Simulation summary

[band alignment in G0W0 (on r²SCAN's bands)] hexagonal cesium neodymium telluride (CsNdTe2) [No. 194], (0001) surface plane (remark: about 2.9 eV more on a face of like energy; 4f levels left out): G0W0 ionization potential = 2.48 eV, one-shot GW electron affinity at the most stable facet = -0.15 eV
[band alignment in G0W0 (on r²SCAN's bands)] RbB5C [P4/m], (221) surface: G0W0 ionization potential = 4.42 eV, one-shot GW electron affinity at the most stable facet = 2.19 eV
[band alignment in G0W0 (on r²SCAN's bands)] monoclinic Ba2PbTeO6 [No. 12], (31-1) surface plane: G0W0 ionization potential = 6.19 eV, one-shot GW electron affinity at the most stable facet = 2.69 eV
[band alignment in G0W0 (on r²SCAN's bands)] chalcopyrite MgSiAs2 [I-42d], (110) surface, against: water: G0W0 ionization potential = 6.03 eV, G0W0 electron affinity = 3.94 eV, G₀W₀ band-edge margin for HER at pH 7 = 0.09 eV, G0W0 driving force for oxygen evolution at pH 7 = 0.77 eV, lower of the G0W0 driving forces for HER and OER on the most stable facet at pH 7 = 0.09 eV
[band alignment in G0W0 (on r²SCAN's bands)] monoclinic lead titanium oxide (PbTiO4) [No. 15], (010) surface plane: G0W0 ionization potential = 9.08 eV, one-shot GW electron affinity at the most stable facet = 6.47 eV
[band alignment in G0W0 (on r²SCAN's bands)] triclinic (H3O)Ti2O3(HF)F3·2H2O [No. 2], (001) surface plane: G0W0 ionization potential = 10.81 eV, one-shot GW electron affinity at the most stable facet = 5.53 eV
[band alignment in G0W0 (on r²SCAN's bands)] monoclinic KNaLiBiO4 [No. 13], (010) surface plane, against: water: G0W0 ionization potential = 6.07 eV, G0W0 electron affinity = 2.59 eV, G₀W₀ band-edge margin for HER at pH 7 = 1.43 eV, G0W0 driving force for oxygen evolution at pH 7 = 0.82 eV, lower of the G0W0 driving forces for HER and OER on the most stable facet at pH 7 = 0.82 eV
[band alignment in G0W0 (on r²SCAN's bands)] TlYZnS3 [Cmcm], (010) surface: G0W0 ionization potential = 5.69 eV, G0W0 electron affinity = 1.97 eV
[band alignment in G0W0 (on r²SCAN's bands)] tetragonal cesium silicide (CsSi) [No. 121], (101) surface plane: G0W0 ionization potential = 2.77 eV, one-shot GW electron affinity at the most stable facet = 0.52 eV
[band alignment in G0W0 (on r²SCAN's bands)] trigonal TlGa2(BO3)3 [No. 165], (10-14) surface plane: G0W0 ionization potential = 9.30 eV, one-shot GW electron affinity at the most stable facet = 4.59 eV
[band alignment in G0W0 (on r²SCAN's bands)] MgPo [F-43m], (110) surface: G0W0 ionization potential = 6.60 eV, one-shot GW electron affinity at the most stable facet = 4.05 eV
[band alignment in G0W0 (on r²SCAN's bands)] monoclinic Ga6SnO10F2 [No. 12], (001) surface plane: G0W0 ionization potential = 11.71 eV, one-shot GW electron affinity at the most stable facet = 7.08 eV
[band alignment in G0W0 (on r²SCAN's bands)] Cs10Mg7Zn3As10 [C222], (001) surface: G0W0 ionization potential = 2.12 eV, one-shot GW electron affinity at the most stable facet = 0.15 eV
[band alignment in G0W0 (on r²SCAN's bands)] Cs2RbAl2AsSe3 [Pnma], (101) surface: G0W0 ionization potential = 3.93 eV, one-shot GW electron affinity at the most stable facet = 0.57 eV
[band alignment in G0W0 (on r²SCAN's bands)] Ge2TeSe [R-3m], (10-14) surface (remark: the crystal distorts in a learned potential): G0W0 ionization potential = 4.56 eV, one-shot GW electron affinity at the most stable facet = 4.08 eV
[band alignment in G0W0 (on r²SCAN's bands)] monoclinic AlPS4 [No. 14], (100) surface plane: G0W0 ionization potential = 7.71 eV, one-shot GW electron affinity at the most stable facet = 3.12 eV
[band alignment in G0W0 (on r²SCAN's bands)] triclinic Zr2VW2ReO16 [No. 2], (001) surface plane: G0W0 ionization potential = 9.25 eV, one-shot GW electron affinity at the most stable facet = 5.09 eV
[G₀W₀@r²SCAN, with the vacuum from r²SCAN] monoclinic titanium oxide (TiO2) [No. 12], (110) surface plane: G0W0 ionization potential = 8.38 eV, G0W0 electron affinity = 4.17 eV; vs measured: TiO2 (P42/mnm): ionisation energy = 8.2 eV ((110) face); TiO2 (phase not stated): electron affinity = 4.8 eV (single crystal, (110) face, derived from measured work function minus bulk Fermi level depth, UPS and conductivity)
[G₀W₀@r²SCAN, with the vacuum from r²SCAN] orthorhombic KLi3Ba2Y2ZrO9 [No. 20], (110) surface plane (remark: about 0.9 eV more on a face of like energy): G0W0 ionization potential = 5.68 eV, G0W0 electron affinity = -0.29 eV
[band alignment in G0W0 (on r²SCAN's bands)] LiTlCa2O4 [I4/mmm], (100) surface, against: TiO2 (remark: the crystal distorts in a learned potential): G0W0 ionization potential = 5.06 eV, G0W0 electron affinity = 3.15 eV, G0W0 conduction band offset at the most stable surface relative to rutile TiO2 = 1.63 eV, one-shot GW hole barrier ΔE_v from TiO2 (rutile) = -3.11 eV, lowest carrier injection barrier from rutile-phase TiO2 in one-shot GW = -3.11 eV
[band alignment in G0W0 (on r²SCAN's bands)] rhombohedral potassium gallium bromide (KGaBr4) [No. 161], (11-20) surface plane: G0W0 ionization potential = 9.33 eV, one-shot GW electron affinity at the most stable facet = 2.85 eV
[band alignment in G0W0 (on r²SCAN's bands)] rhombohedral beryllium fluoride (BeF2) [No. 166], (0001) surface plane: G0W0 ionization potential = 14.33 eV, G0W0 electron affinity = 0.23 eV
[band alignment in G0W0 (on r²SCAN's bands)] pseudowollastonite-type SrGeO3 [No. 15], (10-1) surface plane: G0W0 ionization potential = 8.98 eV, one-shot GW electron affinity at the most stable facet = 2.55 eV
[band alignment in G0W0 (on r²SCAN's bands)] FrLi3Al8Sb4Te8 [I-4m2], (001) surface: G0W0 ionization potential = 2.59 eV, one-shot GW electron affinity at the most stable facet = 0.18 eV
[band alignment in G0W0 (on r²SCAN's bands)] orthorhombic GeO2 [No. 61], (210) surface plane: G0W0 ionization potential = 9.82 eV, one-shot GW electron affinity at the most stable facet = 4.89 eV
[band alignment in G0W0 (on r²SCAN's bands)] tetragonal aluminum phosphide (AlP) [No. 129], (001) surface plane: G0W0 ionization potential = 6.67 eV, one-shot GW electron affinity at the most stable facet = 5.03 eV
[band alignment in G0W0 (on r²SCAN's bands)] triclinic TlBi4V5W4O32 [No. 1], (001) surface plane: G0W0 ionization potential = 10.13 eV, one-shot GW electron affinity at the most stable facet = 7.74 eV
[band alignment in G0W0 (on r²SCAN's bands)] tetragonal cesium gold iodide (Cs3AuI2) [No. 123], (110) surface plane: G0W0 ionization potential = 5.93 eV, G0W0 electron affinity = 1.53 eV, G0W0 valence band offset E_v(Si) − E_v(material) for the most stable surface = -0.01 eV, G₀W₀ limiting barrier height for carriers from silicon = -0.01 eV, G0W0 conduction band offset at the most stable surface relative to silicon = 3.09 eV
[band alignment in G0W0 (on r²SCAN's bands)] monoclinic BiGaHf2Ti4O16 [No. 13], (010) surface plane: G0W0 ionization potential = 9.24 eV, one-shot GW electron affinity at the most stable facet = 5.92 eV
[band alignment in G0W0 (on r²SCAN's bands)] triclinic ordered TiSnW0.5Mo0.5O7 [No. 2], (001) surface plane: G0W0 ionization potential = 9.79 eV, one-shot GW electron affinity at the most stable facet = 6.49 eV
[band alignment in G0W0 (on r²SCAN's bands)] triclinic GeAs2O7 [No. 2], (110) surface plane: G0W0 ionization potential = 11.51 eV, one-shot GW electron affinity at the most stable facet = 5.56 eV
[band alignment in G0W0 (on r²SCAN's bands)] orthorhombic InAsO4 [No. 60], (010) surface plane: G0W0 ionization potential = 10.18 eV, one-shot GW electron affinity at the most stable facet = 5.98 eV